Calculated properties

formula; symmetry; system; functional; remark; result; expt.
Ta4W; R-3m; -; r2SCAN; -; V/N 17.5 Å3/atom; -
CuInSiS4; I-4; -; HSE06; -; theoretical smallest direct gap 2.832 eV; -
CaLaS₂; P4/mmm; -; vdW-DF3-opt2; -; enthalpy of formation -2.31 eV/atom; -
ordered ZnS₀.₆Se₀.₂Te₀.₂; R3m; +1.5% (101̄0) biaxial strain; r2SCAN; -; lowest zone-centre optic mode frequency (negative when imaginary) 37.18 cm-1; -
PbCd₄Se₅; Imm2; -; PBEsol; -; "mh* (harmonic average over directions) 2.336 m₀; maximum zone-centre vibrational frequency of the computational cell 187.4 cm-1"; -
Ni₂Ge; P6₃/mmc; -; PBEsol; without LO-TO splitting; top zone-centre optical mode 299 cm-1; -
CdI2-type NiO₂; -; uniaxial strain ∥ [11̄00]: +1.6%; LDA; doubtful: it relaxed to a cell whose proportions differ from the given one's by over 8%; lowest zone-centre optic mode frequency (negative when imaginary) 503.8 cm-1; -
ordered Ca₀.₅Sr₀.₅F; C2/m; -; r²SCAN+SOC; -; theoretical band-gap energy 0.00 eV; -
MgHgZn2Te4; P3m1; -; r2SCAN; without LO-TO splitting; top zone-centre optical mode 274 cm-1; -
Ag₆P₂O₆SeS; R3; -; PBEsol; -; average electron effective mass 0.34 m₀; -
In₂CdF₄; I4/mmm; under biaxial strain of +3.6% in the (001) plane, other dimensions fixed; rVV10; without LO-TO splitting; top zone-centre optical mode 334 cm-1; -
Ruddlesden-Popper Ba₂PbO₄; -; -; r2SCAN; -; V/N 17.8 Å3/atom; volume 17.44 Å³/atom (diffraction)
CsLuSe₂; P6₃/mmc; at the lattice parameters of CsLuS₂; B3PW91; -; theoretical smallest direct gap 3.728 eV; -
NaRhF6; R-3; -0.8% biaxial strain in the (0001) plane; PBEsol; -; net magnetization 0.25 Bohr magnetons per atom; -
Sn4Pb; I4/m; -; r2SCAN; -; V/N 28.2 Å3/atom; -
Cu3Au-type TiIr₃; -; -; r2SCAN; -; V/N 14.3 Å3/atom; volume 14.36 Å³/atom (diffraction)